Task: estimate the PET-OMat-S (machine-learned potential) result for Cr1 N2 Nb1 [Imma, No. 74].
Answer: ΔEf -0.67 eV per atom

Task: estimate the HSE06@PBE result for O6 Sn1 Sr2 Zr1 [P4mm, No. 99].
Answer: calculated band gap 4.42 eV

Q: What does r2SCAN give for Ga3 Y1 [Pm-3m, No. 221]?
A: The mean atomic volume is 19.1 Å3/atom.

Task: estimate the PBEsol result for Ba2 O6 Ti1 Zr1 [P4/mmm, No. 123] (+1% biaxial strain in the (100) plane).
Answer: strain energy 2.743 meV atom⁻¹ and average in-plane stress (σxx + σyy)/2 (tensile > 0) 3.380 GPa

Task: estimate the PBEsol result for Ba1 Bi1 H8 La1 [C2, No. 5].
Answer: conduction-band effective mass 0.59 m_0

Task: estimate the r2SCAN result for AgAuO [Cmme].
Answer: lowest Γ-point phonon frequency excluding acoustic modes (imaginary reported as negative) 26.72 cm-1

Task: estimate the PBEsol result for wurtzite SiGe (+1% biaxial strain in the (0001) plane).
Answer: mean atomic volume 21.6 Å3/atom

Task: estimate the PBEsol result for Al2 As1 P1 [R3m, No. 160] (at 1.5 GPa).
Answer: mean atomic volume 21.3 Å3/atom

Q: What does PBEsol give for Ga1 In1 Se3 [R-3, No. 148] (remark: doubtful)?
A: The near-Fermi-level density of states (DOS, window half-width ≈ 0.2 eV) is 0.034 states/eV per atom.

Q: What does PBEsol give for Hf3 Zr1 [Pmm2, No. 25]?
A: The near-Fermi-level density of states (DOS, window half-width ≈ 0.2 eV) is 0.826 states/eV per atom and the average vF is 3.274 10⁵ m/s.

Task: estimate the SevenNet-0 (machine-learned potential) result for CoPdF4 [Cmmm] (remark: without LO-TO splitting).
Answer: highest phonon wavenumber at q = 0 (without LO–TO splitting) 389 cm-1

Task: estimate the r2SCAN result for Ba2 Nb1 O6 Ru1 [Fm-3m, No. 225].
Answer: calculated band gap 0.00 eV

In the lab, N1 Ti1 (Fm-3m) at ambient pressure shows a longitudinal speed of sound of 9.4 km/s (Brillouin scattering) and a transverse speed of sound of 5.72 km/s (Brillouin scattering). In the lab, N1 Ti1 (rock-salt (B1), Fm-3m) at ambient pressure shows a Debye temperature of 636 K.
Task: estimate the PET-OMAD-S (machine-learned potential) result for N1 Ti1 [Fm-3m, No. 225] (at 9 GPa).
Answer: longitudinal wave velocity of the polycrystalline aggregate 9.555 km/s, polycrystalline transverse sound velocity 5.466 km/s and Debye temperature (elastic) 869.3 K

Task: estimate the PBEsol result for a 2D form of Te2 W1.
Answer: work function φ 4.46 eV

Task: estimate the PBEsol result for Nb2 O5 [Pmm2, No. 25] (+1% biaxial strain in the (010) plane, other dimensions held).
Answer: mean nearest-neighbor separation 1.924 Å, shortest Nb–X distance (X in the first shell) 1.884 Å and distance from niobium to the furthest atom in its first coordination sphere 2.296 Å

Task: estimate the PBEsol result for BaPbHfZrO6 [Pmmm].
Answer: unit-cell edge length a 4.152 Å, cell parameter along the b axis 5.870 Å, c-axis length 5.870 Å, density ρ 8.244 g/cm3, mean nearest-neighbor separation 2.244 Å and shortest Pb–X distance (X in the first shell) 2.935 Å

Q: What does SevenNet-0 (machine-learned potential) give for Co1 Cr2 Fe1 O6 [R3, No. 146] (+0.5% biaxial strain in the (11-20) plane)?
A: The strain energy is 0.343 meV atom⁻¹ and the average in-plane stress (σxx + σyy)/2 (tensile > 0) is 1.037 GPa.

Task: estimate the PBE+D3(BJ) result for MgHgI4 [P-4m2] (-1.5% biaxial strain in the (001) plane).
Answer: lowest Γ-point phonon frequency excluding acoustic modes (imaginary reported as negative) 14.13 cm-1

Task: estimate the CHGNet 0.3.0 (machine-learned potential) result for In1 Na1 O1 [P4/mmm, No. 123] (+1.5% biaxial strain in the (001) plane).
Answer: mean atomic volume 18.2 Å3/atom

Task: estimate the PBE+U result for B2 Cd2 Mn1 O6 [P-1, No. 2].
Answer: mean atomic volume 12.3 Å3/atom

Task: estimate the PET-OMat-S (machine-learned potential) result for Fe3 Mn3 Ni4 [P4/mmm, No. 123].
Answer: C44 128.1 GPa

Experiment gives F1 K3 Te1 (Pm-3m) a = 5.255 Å (powder X-ray diffraction).
Task: estimate the PBEsol result for F1 K3 Te1 [Pm-3m, No. 221].
Answer: unit-cell edge length a 5.222 Å, density ρ 3.077 g/cm3, mean nearest-neighbor separation 2.827 Å, shortest F–X distance (X in the first shell) 2.611 Å and distance from fluorine to the furthest atom in its first coordination sphere 2.611 Å

Q: What does SevenNet-l3i5 (machine-learned potential) give for Br6 Ca1 Cs2 Sn1 [P4/mmm, No. 123] (at 1 GPa)?
A: The mean atomic volume is 38.1 Å3/atom.

Task: estimate the PBE+U result for GdPt2Al3 [P6/mmm].
Answer: maximum site-projected spin moment 6.920 μ_B

Q: What does r2SCAN give for K2TeI6 [Fm-3m]?
A: The mean atomic volume is 44.5 Å3/atom.

Task: estimate the PBE result for a 2D form of Br2 Ni1.
Answer: magnetic moment per atom 0.67 μ_B/atom

Task: estimate the PBEsol result for Hf1 O6 Sr2 Ti1 [P4/mmm, No. 123] (-1.5% biaxial strain in the (100) plane).
Answer: directional harmonic mean hole mass ⟨1/mh*⟩⁻¹ 1.204 m_0, strain energy 6.961 meV atom⁻¹ and average in-plane stress (σxx + σyy)/2 (tensile > 0) -5.706 GPa

Q: What does PBEsol give for Fe2 Ni3 S2 [R-3m, No. 166]?
A: The calculated band gap is 0.00 eV.

Q: What does WC give for Cl5 K3 Rb2 [C2/m, No. 12] (+2.4% biaxial strain in the (010) plane)?
A: The calculated smallest direct gap is 5.149 eV.

Task: estimate the PBE result for Cd2Hg3Se2Te3 [Imm2] (-3% biaxial strain in the (001) plane).
Answer: mean atomic volume 33.6 Å3/atom

Q: What does LDA give for a 2D form of Sb2 Te3 (-0.5% biaxial strain in its plane) (remark: without LO-TO splitting)?
A: The highest phonon wavenumber at q = 0 (without LO–TO splitting) is 182 cm-1.

Q: What does rigid-ion Morse (force field) give for Mg1 O6 Zn5 [C222, No. 21] (+3% uniaxial strain along [001])?
A: The mean atomic volume is 11.8 Å3/atom.